First-principles data

r²SCAN predicts that cubic lanthanum titanium trioxide (Pm-3m) (-2.4% isotropic strain within the (001) plane) has a density of states within about 0.2 eV of the Fermi energy of 0.383 states/eV per atom and an average in-plane stress (tensile positive) of -9.800 GPa.
r²SCAN predicts that elpasolite caesium silver indium chloride has a lowest zone-centre optic mode frequency (negative when imaginary) of 44.76 cm⁻¹.
PBE+D3 predicts that NaBiSe2 (Imma) has a ΔE relative to the R-3m configuration of 63.08 meV atom⁻¹.
AM05 predicts that NaVO2 (C2/m) (at the lattice parameters of NaCrO2) has a density of states within about 0.4 eV of the Fermi energy of 0.661 states/eV per atom and a largest local spin magnetic moment μ_spin of 1.549 μ_B. As measured, unstrained NaVO2 (C2/m) has an ordered moment of 0.98 μB (powder, for V).
rigid-ion Morse (force field) gives ordered Sn0.5Si0.5O2 (P2) a mean atomic volume of 16.0 Å3/atom.
optB88-vdW gives hafnium orthosilicate (I4_1/amd) (+2.4% [100] uniaxial strain) (remark: doubtful) a me* of 3.44 m0.
RPBE gives SrAl2Si2 (P-3m1) (at 6 GPa) a computed VBM–CBM gap of 0.00 eV.
r²SCAN gives VNb2TaO8 (Cmm2) (-0.5% isotropic strain within the (001) plane) a total magnetic moment per atom of 0.33 Bohr magnetons per atom.
PET-OMAD-S (machine-learned potential) predicts that Hf2ZrCN2 (Imm2) (remark: without LO-TO splitting) has a maximum zone-center phonon frequency (no LO-TO splitting) of 622 cm⁻¹.
HSE06@PBE predicts that α-lithium metaaluminate (+2% (0001) biaxial strain, out-of-plane dimension fixed) has a computed direct band gap of 7.549 eV.
PBEsol predicts that L12 yttrium trialuminide has an elastic modulus C44 of 67.44 GPa, a Poisson's ratio (Voigt–Reuss–Hill average) of 0.182, a longitudinal wave velocity of the polycrystalline aggregate of 6.708 km/s, a polycrystalline shear wave velocity of 4.181 km/s and a ΘD (elastic) of 515.6 K.
WC gives InBSb2 (P3m1) a density of states within about 0.2 eV of the Fermi energy of 0.260 states/eV per atom and a mean Fermi speed of 4.931 10⁵ m/s.